DFT results

[r2SCAN] BiScS3 (R3c): G = 26 GPa, modulus of elasticity = 69 GPa
[r2SCAN] CsSc2ThTe2 (P4mm): formation energy from the elements = -0.89 eV atom⁻¹
[r2SCAN] LaYO3(21-1) slab (C2, #5): surface formation energy = 0.86 J m-2
[HSE06+D3] Mg3RuI8 (R-3m, #166): volume per atom = 30.9 Å^3/atom
[r2SCAN+D4] beta′-As2Te3(001) slab: IP = 4.96 eV
[PBEsol] PdPtCdSn(001) slab (Cmcm, #63): surface formation energy = 1.12 J m-2
[PBEsol] TaNi2Ru (P4/mmm), (100) surface, no spin: surface formation energy = 3.08 J m-2
[r2SCAN] BaCo2Al9(10-10) slab (P6/mmm, #191), nonmagnetic calculation: work function φ = 3.43 eV
[r2SCAN] HfNi3 (P63/mmc): vF (rms) = 3.02 10⁵ m/s, a-axis plasma frequency = 2.17 eV, ħω_p,b = 2.17 eV, plasma frequency along the c axis = 2.95 eV
[r2SCAN+rVV10] Hg2GeSiP4 (I-4, #82): formation energy from the elements = 0.06 eV atom⁻¹
[HSE06, on the structure from r2SCAN+rVV10, of the electrons alone, at long wavelengths] CsK7Si8 (Pa-3): refractive index n (HSE06) = 2.287, birefringence Δn calculated with HSE06 = 0.000
[r2SCAN] YCu8(10-14) slab (R-3m, #166): surface formation energy = 1.54 J m-2
[HSE06] Be2TeSe (Pmc21): computed min. direct gap = 3.10 eV
[r2SCAN] PbSm2ZrO7 (P4122, #91) (remark: 4f moments left out): total magnetic moment per atom = 0.00 μB/atom
[r2SCANh] Lu15UW7SbO48 (P1, #1): density = 9.58 g/cm^3
[r2SCAN+rVV10] LiInSe2 (R-3m), no spin: computed min. direct gap = 1.49 eV; vs experimental value: LiInSe2 (Pna21): band gap = 2.85 eV
[r2SCAN+rVV10] Zr5Pt2Cu3In3Sn2 (C2, #5): volume per atom = 20.4 Å^3/atom
[r2SCAN] Ba2GaTaO6 (P-3m1): volume per atom = 13.6 Å^3/atom
[r2SCAN] LaTa2Ru3 (P4/mmm, #123): computed bandgap energy = 0.00 eV
[r2SCAN] SrYSc4Ga2Si2S2 (Pmmn, #59): formation energy with respect to competing phases = 27 meV/atom, N(EF) = 0.46 per eV per atom
[HSE06+D3] Cu2AuPS4 (I-4, #82): formation energy from the elements = -0.23 eV atom⁻¹
[r2SCAN+rVV10] Hf(BH4)2F2 (Fmm2, #42): density = 3.42 g/cm^3, cohesive energy (E_coh) = 3.98 eV atom⁻¹
[HSE06] Al8OsW11O48 (P1, #1): computed bandgap energy = 2.73 eV
[HSE06] SnGe9 (I-4, #82): computed min. direct gap = 0.56 eV, computed SOC-corrected band gap = 0.44 eV; vs experimental value: Ge0.9Sn0.1 (alloy, Fd-3m): smallest direct gap = 0.53 eV (film, 59 nm, 82 K, photovoltage spectroscopy)